Simulation summary

GGA-PBEsol run on CrWCN [#156] finished: ρ = 11.86 g/cm^3, ⟨dNN⟩ = 2.081 Å, unit-cell edge length a = 2.803 Å, cell length c = 5.388 Å, average of the 6 shortest interatomic distances from the Cr site = 2.066 Å
r²SCAN run on VSSe [#156] (remark: doubtful) finished: electronic DOS in a window of about ±0.2 eV centered on the Fermi energy = 0.387 states/eV per atom, maximum local spin moment = 1.006 μ_B
GGA-PBE run on CoAuCu [P3m1], at 7.5 GPa finished: electronic DOS in a window of about ±0.2 eV centered on the Fermi energy = 0.897 states/eV per atom, maximum local spin moment = 1.815 μ_B
PBE+U run on GdIrPt3As6 [C2/c] finished: maximum local spin moment = 6.890 μ_B
MACE-MPA-0 (machine-learned potential) run on La₄MnFe₃Si₄ [#115] finished: V/N = 19.8 Å^3/atom
GGA-PBE run on corundum-type In2O3 [R-3c] finished: calculated energy band gap = 1.02 eV [experiment: optical gap = 3.7 eV (corundum (α))]
PBE+D3(BJ) run on AlB₃Sb₄ [#187] finished: ρ = 5.071 g/cm^3, ⟨dNN⟩ = 2.321 Å, unit-cell edge length a = 3.990 Å, cell length c = 12.98 Å, average of the 3 shortest interatomic distances from the Sb site = 2.321 Å
revPBE run on K₄ZnP₂ [#166], under biaxial strain of -0.5% in the (0001) plane finished: V/N = 35.3 Å^3/atom [experiment: unstrained K4ZnP2 (R-3m): volume = 34.53 Å³/atom (diffraction)]
GGA-PBEsol run on TaSb₂VO₁₀ [#38] finished: calculated lowest direct band-gap energy E_dir = 1.345 eV
LDA run on HfTaC₂ [#123] finished: E_form = -0.87 eV atom⁻¹
GGA-PBEsol run on Li₆PAs [#123] finished: V/N = 14.3 Å^3/atom
BLYP run on CoNi₇Al₈ [#47], under biaxial strain of +1% in the (001) plane finished: electronic DOS in a window of about ±0.4 eV centered on the Fermi energy = 0.468 states/eV per atom, spin polarisation in the vicinity of the Fermi level = -2.75 %, maximum local spin moment = 0.476 μ_B
MACE-MPA-0 (machine-learned potential) run on Sc₂GaAlO₆ [#8] finished: V/N = 11.4 Å^3/atom
GGA-PBE run on CdS [#36] finished: electron effective mass m* = 0.13 mₑ [experiment: CdS (wurtzite, P63mc): electron mass = 0.208 m_e]
SevenNet-l3i5 (machine-learned potential) run on MgScLuGe₂ [#65] finished: frequency of the lowest Γ-point optical mode (negative values denote imaginary frequencies) = 67.65 1/cm
GGA-PBEsol run on W3Co3SnGeSi2 [Pm] finished: ρ = 11.30 g/cm^3, ⟨dNN⟩ = 2.325 Å, unit-cell edge length a = 5.971 Å, b lattice parameter = 3.479 Å, cell length c = 6.906 Å, lattice parameter β (conventional cell) = 91.82 degrees
PET-MAD-S 1.6+D3(BJ) (machine-learned potential) run on Zn₃P₂ [#206], under biaxial strain of +3% in the (001) plane finished: V/N = 18.3 Å^3/atom [experiment: unstrained Zn3P2 (P42/nmc): volume = 18.59 Å³/atom (diffraction)]
MACE-MPA-0 (machine-learned potential) run on ZrOS [P-4m2] (remark: doubtful: the cell is unstable against strain in DFT) finished: modulus of rigidity (Hill average) = 13.27 GPa, modulus of elasticity (Hill average) = 36.32 GPa, c11 = 96.27 GPa, c12 = 54.75 GPa, c13 = 27.40 GPa, c33 = 46.71 GPa
PET-OMat-S (machine-learned potential) run on Co2PdNi4 [R-3m], +2.4% biaxial strain in the (0001) plane finished: V/N = 12.0 Å^3/atom
GGA-PBEsol run on Sc₂GaBiO₆ [#8] finished: E_form = -2.54 eV atom⁻¹
GGA-PBE run on Zr₂Ti₃N₅ [#166], uniaxially strained by -1% along [1-100] finished: electronic DOS in a window of about ±0.2 eV centered on the Fermi energy = 0.415 states/eV per atom, energy relative to the unstrained structure = 1.235 meV atom⁻¹, tension-positive uniaxial stress = -3.681 GPa
PBEsol+D3 run on GaTe, 2D form, uniaxially strained in-plane by +2%, normal to a shortest lattice vector finished: ionization potential (IP) = 5.11 eV
PET-OMAD-S (machine-learned potential) run on Pt2Mo-type VNi2 [Immm], -1% biaxial strain in the (100) plane finished: energy relative to the unstrained structure = 2.805 meV atom⁻¹, mean in-plane normal stress in the tension-positive convention = -4.014 GPa
LDA run on Ru₆Ir [#164] finished: electronic DOS in a window of about ±0.4 eV centered on the Fermi energy = 0.820 states/eV per atom